When potassium cadmium trichloride in Pm-3m is calculated with PBEsol, the cell volume per atom is 27 Å³/atom.
We ran PBEsol on LiNaSi4N6 in Cm and found that its me* is 0.47 m_e.
We ran MACE-MPA-0 (machine-learned potential) on a neutral V_O center (site 4 of 8) in silica in P1 (supercell size: 24 atoms, chemical potential limit: O-rich) and found that its E_f is 6.1 eV.
When SnGe2SeTe2 in Cm is calculated with PET-OMat-S (machine-learned potential) (remark: without LO-TO splitting), the highest phonon wavenumber at q = 0 (without LO–TO splitting) is 156 cm^-1.
When NiCoGeSi(100) surface in P2_1 (13.7-Å-thick slab) is calculated with r2SCAN+rVV10, the workfunction is 4.7 eV.
When a Mo_Ta center in bcc tantalum (site fraction 1/32) is calculated with PBE, the substitutional energy is -0.4 eV.
We ran PBEsol+D3 on zinc-blende ZnS(110) surface (3.8-Å-thick slab) and found that its electron affinity χ is 3.3 eV. In experiments on it, the electron affinity is 3.8 eV ((110) face, photoemission ionisation energy minus band gap).
When BiZnCaF in P4/nmm is calculated with PBEsol+D3(BJ) (remark: doubtful: it includes the strain energy of another functional's geometry), the formation energy per atom is -1.6 eV/atom.
We ran PBEsol on a C_P center in Y2PF3 in Cmmm (site fraction 1/4) and found that its substitutional energy is 3.7 eV.
When an Ag_Ca center in Zn2CaSb2 in P-3m1 (site fraction 1/6) is calculated with PET-OMAD-S (machine-learned potential), the substitutional energy is 3.1 eV.
We ran PBEsol on 3C-gallium phosphide(110) surface (13.5-Å-thick slab) and found that its ionization energy is 5.3 eV. In experiments on the (110) surface of GaP (F-43m), the ionisation energy is 5.95 eV ((110) face).
We ran PBE0@PBE on a neutral Ga vacancy (site 4 of 9) in YIn2Ga9N12 in P1 (24-atom cell) and found that its computed maximum gap around the Fermi energy is 1.383 eV, its computed energy of the lowest unoccupied state relative to the highest occupied state is 1.383 eV, its total magnetic moment per cell is 3 μ_B and its maximum site-projected spin moment is 0.260 μ_B.